Computed values

With HSEsol, we obtain for the (110) face of La2PdNiCu (P21/m) (14.1 Å film) (remark: doubtful: it includes the strain energy of another functional's geometry) a γ_surf of 1.24 J/m2.
With N12, we obtain for In3S4 (I41/amd) a density of states N(E) averaged over approximately EF ± 0.4 eV of 0.341 states/eV per atom.
With HSE06, we obtain for gold replacing palladium (site 4 of 4) in LaPd8In2 (P-1) (1 in 24) (remark: doubtful: it includes the strain energy of another functional's geometry) a substitutional energy of 0.34 eV.
With mBJ, we obtain for tantalum replacing titanium in TiAuAl (F-43m) (1 in 8) a calculated width of the largest electronic gap close to EF of 0.790 eV and a calculated energy gap between occupied and unoccupied states of 0.000 eV.
With BEEF-vdW, we obtain for Hf4Ni7PdSn4 (P-43m) a calculated bandgap of 0.00 eV.
With MACE-MPA-0 (machine-learned potential), we obtain for Sc2CoSiGe (C2/m) a mean atomic volume of 16.5 A^3/atom.
With r2SCAN+rVV10, we obtain for Hf2ZrRu3Co3Al3 (Imm2) a mean atomic volume of 14.2 A^3/atom.
Calculations on Re substituting for Si in CsCl-type RuSi (Pm-3m) (1 in 16) with HSE12s yield a density of states N(E) averaged over approximately EF ± 0.4 eV of 0.121 states/eV per atom, a spin polarization near the Fermi level of 0.92 %, a M_tot per cell of 2.643 Bohr magnetons and a largest atomic spin magnetic moment of 1.772 Bohr magnetons.
With LDA (VWN), we obtain for a neutral Pd-on-Te antisite in Pd7Te (Fm-3m) (32-atom cell) a density of states N(E) averaged over approximately EF ± 0.4 eV of 1.411 states/eV per atom.
Calculations on a neutral vacancy on the carbon sublattice in Zr4GaGeC2 (P-6m2) (32-atom cell) with HSE06 yield a density of states N(E) averaged over approximately EF ± 0.4 eV of 0.331 states/eV per atom.
Calculations on neutral hydrogen at an interstitial site in CaNi5 (P6/mmm) (36-atom cell, Ni-rich) with PBEsol yield an E_form of -0.34 eV.
With r²SCAN, we obtain for neutral nitrogen at an interstitial site in PdNiGe (P4/nmm) (24-atom cell, from the pure elements) an E_form of 3.93 eV.
With HSE12s, we obtain for the (110) surface of PdAuSn (I4mm) (10.0 Å film) an electron work function of 4.63 eV.
With N12, we obtain for germanium replacing gallium (site 1 of 3) in Sr2Au3CuGa4 (C222) (1 in 12) (remark: doubtful: it includes the strain energy of another functional's geometry) a substitutional energy of 0.22 eV.
With PBEsol, we obtain for the (001) face of Zr2VMnGe2 (P-4m2) (21.2 Å film) (remark: doubtful) a magnetic moment per atom of 0.28 Bohr magnetons per atom.
When K2MnCl6 (Fm-3m) is measured, a = 9.645 Å (powder) and the density is 2.56 g/cm³ (K2PtCl6 type, powder, X-ray density). Calculations on K2MnCl6 (Fm-3m) with r²SCAN yield a lattice constant a of 9.695 Å, a ρ of 2.521 g/cm3, an average nearest-neighbor distance of 2.534 Å and a mean shortest distance from Cl to any other atom of 2.278 Å.
With PBE0, we obtain for Sr2NiH4 (I4/mmm) a calculated bandgap of 1.41 eV.
Calculations on germanium replacing indium in Cd2In3AlO8 (R-3m) (1 in 6) with PBEsol yield a calculated width of the largest electronic gap close to EF of 0.970 eV and a calculated energy gap between occupied and unoccupied states of 0.000 eV.
With PBEsol, we obtain for the (001) face of YAu3 (Pmmn) (15.3 Å film) an average nearest-neighbor distance of 2.884 Å, a slab thickness between the outermost nuclei of 13.20 Å and a shortest interatomic contact of 2.836 Å.
Calculations on neutral hydrogen at an interstitial site in LuCr4Al8 (I4/mmm) (26-atom cell) with PBEsol yield a largest displacement of a host atom of 0.075 Å.
With PBEsol, we obtain for iron replacing indium (site 1 of 3) in In3BAs2Sb2 (P1) (1 in 12) (remark: doubtful: the moment doesn't fit the electron count, so bands are partly filled on this k-mesh) a M_tot per cell of 3.442 Bohr magnetons and a largest atomic spin magnetic moment of 2.649 Bohr magnetons.
Calculations on a (110)-cut slab of CaMgYZn (about 10 Å thick, with Li for the outermost Ca) with r²SCAN yield a calculated bandgap of 0.00 eV.
With r2SCAN+rVV10, we obtain for In substituting for Sn in SnGeBi2Te5 (R3m) (1 in 4) a lattice constant a of 4.310 Å, a c-axis lattice parameter of 54.80 Å, a mean dopant–neighbour distance over the 3 closest atoms of 2.985 Å and a volume change per atom of -0.910 %.
With optB86b-vdW, we obtain for Pt5Ag3 (C2/m) a density of states N(E) averaged over approximately EF ± 0.4 eV of 0.941 states/eV per atom.